DFT results

Within SevenNet-l3i5 (machine-learned potential), CaCo$_{5}$ (P6/mmm) (shear strain of +3.6% between the [11$\bar{2}$0] and [1$\bar{1}$00] directions) is found to have a total energy per atom referenced to zero strain of 1.540 meV/atom and a tangential stress of 1.024 GPa.
Cd2HfTiO6 (R3) was studied in N12 (remark: doubtful), where its effective mass of electrons equals 1.50 m₀.
Within PBEsol, chalcopyrite LiInTe2 (I-42d) is found to have an effective mass of electrons of 0.19 m₀.
Within HSE12, 1T-hafnium disulfide (P$\bar{3}$m1) (uniaxial strain ∥ [0001]: +2%, transverse dimensions constant) is found to have a theoretical direct band gap of 3.162 eV and a reciprocal of the direction-averaged inverse hole effective mass of 0.365 m₀.
ScAg$_{3}$As$_{2}$O$_{8}$ (C2/m) ((100) plane strained biaxially by +2.4%, remaining dimensions unchanged) was studied in HSE06 (remark: doubtful), where its reciprocal of the direction-averaged inverse hole effective mass equals 2.761 m₀.
Zr3Si2GeN8 (Cm) (at 10 GPa) was studied in HSE06, where its calculated density equals 5.831 g/cm³, its mean NN distance equals 1.857 Å and its first-shell ⟨d⟩ at the Zr site equals 2.166 Å.
Within CAM-B3LYP, C$_{4}$Te$_{6}$ (P2$_{1}$/c) is found to have a theoretical direct band gap of 3.491 eV.
Within AM05, FeCoPt (P6$_{3}$/mmc) (pressure: 6 GPa) is found to have a net spin moment of 1.61 μ_B/atom.
Within r²SCAN, CrCo$_{3}$ (Pm$\bar{3}$m) is found to have an average volume per atom of 10.2 Å^3/atom.
Fe$_{4}$Pt$_{3}$Pd (Pmmm) was studied in HSE06, where its aggregate compressional wave velocity V$_{P}$ equals 4.656 km s⁻¹, its v$_{t}$ (polycrystal) equals 2.400 km s⁻¹ and its Debye temperature Θ$_{D}$ from the average sound velocity equals 330.1 K.
Ni3Sn2Bi (Cmcm) was studied in PET-OMat-S (machine-learned potential), where its Voigt–Reuss–Hill shear modulus equals 41.38 GPa, its VRH Young's modulus equals 109.6 GPa, its ν$_{H}$ equals 0.324, its aggregate compressional wave velocity V$_{P}$ equals 4.085 km s⁻¹, its v$_{t}$ (polycrystal) equals 2.084 km s⁻¹ and its Debye temperature Θ$_{D}$ from the average sound velocity equals 264.9 K.
C15 TaCo$_{2}$ was studied in HSE06, where its net spin moment equals 1.49 μ_B/atom.
ErMg$_{2}$La (Fm$\bar{3}$m) was studied in PBEsol, where its max. atomic spin moment m$_{s}$ equals 2.386 μB.
Within PBEsol, VPd$_{3}$ (P6$_{3}$/mmc) (+0.75% biaxial strain parallel to (0001)) is found to have an average volume per atom of 14.2 Å^3/atom. Measurements on unstrained VPd3 (I4/mmm) find a volume of 14.34 Å³/atom (diffraction).
β-tungsten diphosphide (shear strain of +4.5% between the [001] and [100] directions) was studied in r²SCAN, where its theoretical electronic band gap equals 0.00 eV. In the lab, unstrained WP2 (Cmc21) shows a band gap of 0 eV (a metal, no gap).
Within r²SCAN, ordered Ba$_{0.25}$Ca$_{0.75}$S (Cmmm) (atomic ordering with Imma symmetry) is found to have an average volume per atom of 25.7 Å^3/atom.
MgHgZnSe3 (Imm2) was studied in SevenNet-l3i5+D3(BJ) (machine-learned potential), where its average volume per atom equals 26.0 Å^3/atom.
C$_{5}$FeSe$_{5}$ (C2/c) ((100) plane strained biaxially by +2%, remaining dimensions unchanged) was studied in HSE06, where its effective mass of electrons equals 2.58 m₀.
Within r²SCAN, HfZrNi2Si4 (P4mm) (at 2 GPa) is found to have a density of states within about 0.2 eV of the Fermi energy of 0.569 states/eV per atom.
Within OFR2, Ta$_{2}$Nb$_{3}$Ti$_{2}$ (R$\bar{3}$m) (constrained to the Ta$_{2}$W$_{3}$Ti$_{2}$ lattice) is found to have a density of states within about 0.2 eV of the Fermi energy of 1.609 states/eV per atom.
CrV$_{2}$WN$_{4}$ (P$\bar{6}$m2) (P$\bar{6}$m2-ordered, unlike-pair fraction 9%) was studied in PBEsol, where its theoretical electronic band gap equals 0.00 eV.
GdCuOSe (P4/nmm) was studied in PBEsol, where its average volume per atom equals 16.1 Å^3/atom.
cubic potassium hexachlororhenate was studied in GW (G0W0@r2SCAN) (remark: not the ground state), where its theoretical electronic band gap equals 3.65 eV.
Fe$_{2}$AlB$_{2}$ MAB phase (shear strain of +3.6% between the [100] and [001] directions) was studied in SevenNet-l3i5 (machine-learned potential), where its total energy per atom referenced to zero strain equals 5.702 meV/atom and its tangential stress equals 5.456 GPa.
cesium auride (Pm$\bar{3}$m) (pressure: 8 GPa) was studied in WC, where its average volume per atom equals 27.7 Å^3/atom. When CsAu (Pm-3m) at ambient pressure is measured, the volume is 38.60 Å³/atom (293 K, diffraction).
Within rVV10, C7H6N4Se3 (P-1) is found to have an average volume per atom of 12.8 Å^3/atom.
Within PET-MAD-S 1.6 (machine-learned potential), scheelite-type lutetium orthovanadate (+2% axial strain in the [110] direction) is found to have an average volume per atom of 11.4 Å^3/atom. When unstrained LuVO4 (I41/amd) is measured, the volume is 12.80 Å³/atom (298 K, diffraction).
Within r2SCAN+SOC, Ta2WMo5 (I4/mmm) is found to have an average volume per atom of 16.2 Å^3/atom.
Lu3PdNi2 (P4/mmm) was studied in PBEsol, where its average volume per atom equals 17.9 Å^3/atom.
Ga$_{5}$AgSeS$_{7}$ (R3m) was studied in HSE06, where its average volume per atom equals 19.7 Å^3/atom.
Within vdW-DF2, La$_{2}$Mn$_{2}$O$_{5}$ (Pbam) (shear strain of +4.5% between the [001] and [010] directions) is found to have a theoretical electronic band gap of 0.00 eV.
Within LDA, MoCo$_{4}$Cu (I422) is found to have a net spin moment of 0.43 μ_B/atom.